Simulation summary

1. CsBF₄ in I4₁/amd: an optimally tuned hybrid with spin-orbit coupling calculated band gap E_g 14.0 eV
2. Hg4SO4 in Cccm: DFT-r2SCAN ρ 6.79 g/cm^3, formation energy ΔE_cp relative to the most competing phases 85 meV atom⁻¹, crystal binding energy relative to isolated atoms 2.53 eV atom⁻¹
3. Pb2SnF6 in P3: DFT-r2SCAN V/N 17 Å³/atom
4. Na₄Fe₂ZnP₄ in I4̄2m: DFT-r2SCAN highest magnetic moment on any atom 3.14 μ_B, magnetisation μ_0M 0.00 T, energy by which FM order is favored over the best competing order -424 meV per magnetic atom
5. Cs₇Au₅O₂ in Immm: r2SCAN+rVV10 V/N 34 Å³/atom [experimental value: volume 35.40 Å³/atom (diffraction)]
6. RbCd₃RhO₅ in P2/m: DFT-r2SCAN formation enthalpy -1.2 eV atom⁻¹
7. ZnAuF5 in P-1: DFT-r2SCAN Debye velocity v_D 1.86 km s⁻¹, longitudinal sound velocity along the fastest direction 4.85 km s⁻¹, min. single-crystal sound speed (all directions) 1.03 km s⁻¹, longitudinal acoustic impedance of the polycrystalline aggregate 20.0 MRayl, minimum lattice thermal conductivity at room temperature (Cahill model) 0.63 W/m-K
8. CaFe2O4 in P-6: r2SCAN+U ρ 4.74 g/cm^3, formation energy ΔE_cp relative to the most competing phases 60 meV atom⁻¹ [experimental value: CaFe2O4 (Pnma): density 4.68 g/cm³]
9. K₂PtAt₆ in P4/mnc: r2SCAN+rVV10 formation enthalpy -0.7 eV atom⁻¹
10. NaCuV2O6 in R3: DFT-r2SCAN calculated minimum vertical gap between the valence and conduction bands 0.99 eV
11. Na4Rh8Sn3 in Pm-3m, no spin: DFT-r2SCAN ρ 8.14 g/cm^3, crystal binding energy relative to isolated atoms 3.84 eV atom⁻¹, total density of states (TDOS) at E_F 0.498 per eV per atom
12. NaSbBr6 in R-3: DFT-HSE06 calculated band gap E_g 2.0 eV